Calculated properties

Task: estimate the r2SCAN result for orthorhombic perovskite VCaO3 (pressure: 2 GPa).
Answer: lattice parameter a 5.340 Å, cell length b 7.499 Å, unit-cell edge length c 5.298 Å, theoretical density 4.352 g cm⁻³, mean NN distance 1.999 Å and smallest first-neighbour distance of calcium 2.358 Å
In the lab, VCaO3 (orthorhombic GdFeO3-type perovskite, Pnma) shows b = 7.543 Å (four-axes X-ray diffraction, on the paper's own axes). In the lab, VCaO3 (perovskite type, Pnma) at ambient pressure shows a density of 4.291 g/cm³ (X-ray cell volume).

Q: What does PBEsol give for tetragonal B5PBi2Sb2 (I-4m2, #119)?
A: The volume per atom is 17 A^3/atom.

Task: estimate the SOGGA11 result for TaWCSi (R3m).
Answer: calculated Eg 0.0 eV

Task: estimate the r2SCAN result for tetragonal PdMn3Ti4 (P4/mmm, #123) (remark: doubtful).
Answer: volume per atom 14 A^3/atom

Task: estimate the vdW-DF result for orthorhombic SnNiMn (Cmcm, #63).
Answer: calculated Eg 0.0 eV

Q: What does PBEsol give for Ga3AsTe3 (R3m)?
A: The lowest optical phonon frequency at Γ (imaginary shown as negative) is -65.46 1/cm.

Task: estimate the DD-RSH-CAM result for monoclinic CaTeF6 (C2/m, #12).
Answer: onset of the high-absorption region (α ≥ 10/μm) 8.511 eV, reflectance (589 nm) 3.075 %, n at 589 nm 1.425, Im(ñ) at 589 nm 0.000, n at 193 nm 1.563 and Im(ñ) at 193 nm 0.000

Q: What does PBEsol give for K2NiF4-type VSr2O4?
A: The volume per atom is 13 A^3/atom.
In the lab, VSr2O4 (I4/mmm) shows a volume of 13.22 Å³/atom (diffraction).

Task: estimate the r2SCAN result for tetragonal ZnMnZr2 (P4/mmm, #123).
Answer: E_form -0.1 eV atom⁻¹

Q: What does HSE06+D3(BJ) give for CuAgIrBr6 (R3) (+1.2% biaxial strain in the (0001) plane)?
A: The net spin moment is 0.1 μ_B/atom.

Q: What does HSE06 give for orthorhombic ordered Hf2TiSi0.5Ge1.5 (Amm2, #38) (+1.2% uniaxial strain parallel to [100])?
A: The volume per atom is 18 A^3/atom.

Q: What does PET-MAD-S 1.6 (machine-learned potential) give for tetragonal ordered Ge0.5Sn0.5NbC (I-4m2, #119) (remark: doubtful: it relaxed to a cell whose proportions differ from the given one's by over 8%)?
A: The lowest optical phonon frequency at Γ (imaginary shown as negative) is -33.32 1/cm.